Computed values

[DFT-PBEsol] AsBiFe2NSr2 (space group Cm): lattice constant a = 11.43 Å, lattice constant b = 4.064 Å, lattice constant c = 7.342 Å, density = 6.879 g/cm³, mean distance to the nearest neighbour = 2.244 Å, β of the conventional cell = 124.1 °
[DFT-r2SCAN] MgPbSe2Sn3Te3 (space group Amm2), -1% biaxial strain parallel to (001): lattice constant a = 6.146 Å, lattice constant b = 6.148 Å, lattice constant c = 31.16 Å, density = 6.365 g/cm³, mean distance to the nearest neighbour = 2.942 Å, shortest distance from Sn to its first shell of neighbours = 2.834 Å
[DFT-HSE06] Pb5HgSe6 (space group C2/m), +1.5% biaxial strain in the (001) plane: lattice constant a = 7.604 Å, lattice constant b = 13.06 Å, lattice constant c = 7.441 Å, density = 8.206 g/cm³, mean distance to the nearest neighbour = 2.964 Å, shortest distance from Pb to its first shell of neighbours = 2.989 Å
[DFT-r2SCAN] C4MoTa3 (space group Pm-3m): lattice constant a = 4.444 Å, density = 12.99 g/cm³, mean distance to the nearest neighbour = 2.222 Å
[DFT-r2SCAN] CuOSc3 (space group Cmcm), +1% uniaxial strain parallel to [100]: lattice constant a = 3.332 Å, lattice constant b = 11.28 Å, lattice constant c = 8.644 Å, density = 4.386 g/cm³, mean distance to the nearest neighbour = 2.354 Å, shortest distance from Sc to its first shell of neighbours = 2.257 Å
[DFT-PBEsol] ordered Ga0.5Al0.5Bi (space group Fdd2): lattice constant a = 8.973 Å, lattice constant b = 9.005 Å, lattice constant c = 12.63 Å, density = 6.699 g/cm³, mean distance to the nearest neighbour = 2.742 Å
[DFT-r2SCAN] Co4GePt4Si3 (space group Pm): lattice constant a = 5.294 Å, lattice constant b = 3.848 Å, lattice constant c = 7.598 Å, density = 12.58 g/cm³, mean distance to the nearest neighbour = 2.383 Å, β of the conventional cell = 90.58 °
[DFT-r2SCAN] Cs2I6InLu (space group I4/mmm): lattice constant a = 8.876 Å, lattice constant c = 12.57 Å, density = 4.416 g/cm³, mean distance to the nearest neighbour = 3.298 Å
[HSE06+D3] C2F4 (space group P21/c), P = 2 GPa: lattice constant a = 4.348 Å, lattice constant b = 5.858 Å, lattice constant c = 6.106 Å, density = 2.434 g/cm³, mean distance to the nearest neighbour = 1.316 Å, shortest distance from C to its first shell of neighbours = 1.314 Å
[DFT-HSE06] MgSe2Te4Zn5 (space group P3m1), +2.4% biaxial strain parallel to (0001): lattice constant a = 4.367 Å, lattice constant c = 20.82 Å, density = 4.923 g/cm³, mean distance to the nearest neighbour = 2.604 Å, shortest distance from Se to its first shell of neighbours = 2.473 Å, longest distance from Se to its first shell of neighbours = 2.612 Å
[DFT-r2SCAN] HfZrB (space group P2/m), -0.8% biaxial strain in the (001) plane: lattice constant a = 5.473 Å, lattice constant b = 3.155 Å, lattice constant c = 11.52 Å, density = 9.483 g/cm³, mean distance to the nearest neighbour = 2.472 Å, shortest distance from Zr to its first shell of neighbours = 2.516 Å
[DFT-r2SCAN] LaYTa2O8 (space group C2), +2% biaxial strain in the (001) plane: lattice constant a = 7.262 Å, lattice constant b = 11.44 Å, lattice constant c = 5.140 Å, density = 7.443 g/cm³, mean distance to the nearest neighbour = 1.976 Å, shortest distance from Y to its first shell of neighbours = 2.349 Å
[DFT-HSE06] LiLa2NbO6 (space group P21/c): lattice constant a = 5.599 Å, lattice constant b = 5.794 Å, lattice constant c = 9.676 Å, density = 6.117 g/cm³, mean distance to the nearest neighbour = 2.075 Å, β of the conventional cell = 125.0 ° [expt.: a = 5.603, b = 5.763 Å (3.5 K, neutron powder diffraction, on the paper's own axes)]
[DFT-r2SCAN] As3Nb2P3Ta3V (space group C2), +1.5% uniaxial strain parallel to [001]: lattice constant a = 4.766 Å, lattice constant b = 11.45 Å, lattice constant c = 7.634 Å, density = 9.247 g/cm³, mean distance to the nearest neighbour = 2.529 Å, shortest distance from As to its first shell of neighbours = 2.554 Å
[DFT-r2SCAN] Pb3GeS2Se2 (space group Cmmm): lattice constant a = 8.407 Å, lattice constant b = 11.95 Å, lattice constant c = 4.188 Å, density = 7.231 g/cm³, mean distance to the nearest neighbour = 2.923 Å
[DFT-r2SCAN] ordered Sr0.25Ca0.75Cu (space group P3m1), -1% uniaxial strain parallel to [1-100]: lattice constant a = 4.161 Å, lattice constant c = 14.55 Å, density = 3.491 g/cm³, mean distance to the nearest neighbour = 2.726 Å, shortest distance from Sr to its first shell of neighbours = 3.165 Å, longest distance from Sr to its first shell of neighbours = 3.194 Å
[r2SCAN+D3(BJ)] HfS4Se2Ti2 (space group Cm), P = 2 GPa: lattice constant a = 18.16 Å, lattice constant b = 3.498 Å, lattice constant c = 5.692 Å, density = 5.146 g/cm³, mean distance to the nearest neighbour = 2.453 Å, shortest distance from Hf to its first shell of neighbours = 2.495 Å
[DFT-PBEsol] CuNiPt (space group Imma), P = 4.5 GPa: lattice constant a = 4.640 Å, lattice constant b = 4.665 Å, lattice constant c = 6.623 Å, density = 14.70 g/cm³, mean distance to the nearest neighbour = 2.457 Å
[DFT-PBEsol] Ge2PtTi (space group Pmc21), +3% uniaxial strain parallel to [010]: lattice constant a = 3.163 Å, lattice constant b = 6.626 Å, lattice constant c = 6.184 Å, density = 9.948 g/cm³, mean distance to the nearest neighbour = 2.556 Å, shortest distance from Ge to its first shell of neighbours = 2.510 Å
[DFT-r2SCAN] ordered AlSb0.5As0.5 (space group P-6m2): lattice constant a = 3.849 Å, lattice constant c = 19.39 Å, density = 5.021 g/cm³, mean distance to the nearest neighbour = 2.708 Å
[DFT-r2SCAN] C2GeSnV4 (space group P-6m2): lattice constant a = 3.051 Å, lattice constant c = 12.46 Å, density = 6.928 g/cm³, mean distance to the nearest neighbour = 2.211 Å
[DFT-PBEsol] AlY (space group Cmcm): lattice constant a = 3.717 Å, lattice constant b = 11.57 Å, lattice constant c = 4.426 Å, density = 4.042 g/cm³, mean distance to the nearest neighbour = 2.885 Å [expt.: a = 3.884, b = 11.522, c = 4.385 Å (on the paper's own axes), density 3.921 g/cm³ (X-ray density)]
[DFT-r2SCAN] Cd5ZnSe5Te (space group P3): lattice constant a = 7.500 Å, lattice constant c = 7.079 Å, density = 5.537 g/cm³, mean distance to the nearest neighbour = 2.591 Å
[DFT-r2SCAN] MgS3Te2Zn4 (space group R3m): lattice constant a = 4.041 Å, lattice constant c = 50.38 Å, density = 4.455 g/cm³, mean distance to the nearest neighbour = 2.427 Å
[DFT-PBEsol] BaAg2MnS4 (space group I222): lattice constant a = 6.087 Å, lattice constant b = 7.118 Å, lattice constant c = 7.953 Å, density = 5.168 g/cm³, mean distance to the nearest neighbour = 2.381 Å, shortest distance from S to its first shell of neighbours = 2.196 Å
[DFT-r2SCAN] WMo4Si3 (space group I4/mcm): lattice constant a = 9.630 Å, lattice constant c = 4.937 Å, density = 9.458 g/cm³, mean distance to the nearest neighbour = 2.510 Å
[DFT-r2SCAN] Cu4Ge4Y3 (space group Immm): lattice constant a = 4.187 Å, lattice constant b = 6.626 Å, lattice constant c = 13.88 Å, density = 6.998 g/cm³, mean distance to the nearest neighbour = 2.616 Å
[DFT-r2SCAN] Lu3PdNi2 (space group P4/mmm): lattice constant a = 3.307 Å, lattice constant c = 10.06 Å, density = 11.30 g/cm³, mean distance to the nearest neighbour = 2.861 Å, shortest distance from Lu to its first shell of neighbours = 2.844 Å, longest distance from Lu to its first shell of neighbours = 3.542 Å
[DFT-r2SCAN] AuBa2CoN (space group P4/mmm): lattice constant a = 5.747 Å, lattice constant c = 3.537 Å, density = 7.741 g/cm³, mean distance to the nearest neighbour = 2.532 Å
[DFT-r2SCAN] Al4Ni2PtW (space group R3m): lattice constant a = 4.197 Å, lattice constant c = 20.92 Å, density = 9.434 g/cm³, mean distance to the nearest neighbour = 2.517 Å, shortest distance from W to its first shell of neighbours = 2.595 Å, longest distance from W to its first shell of neighbours = 3.035 Å
[DFT-PBEsol] CdCsKPb (space group Ama2): lattice constant a = 6.719 Å, lattice constant b = 8.707 Å, lattice constant c = 11.43 Å, density = 4.883 g/cm³, mean distance to the nearest neighbour = 3.339 Å
[DFT-r2SCAN] BaBi2Zn2 (space group I4/mmm), +1.5% uniaxial strain parallel to [110]: lattice constant a = 5.076 Å, lattice constant c = 11.02 Å, density = 8.030 g/cm³, mean distance to the nearest neighbour = 2.910 Å, shortest distance from Bi to its first shell of neighbours = 2.966 Å, longest distance from Bi to its first shell of neighbours = 2.966 Å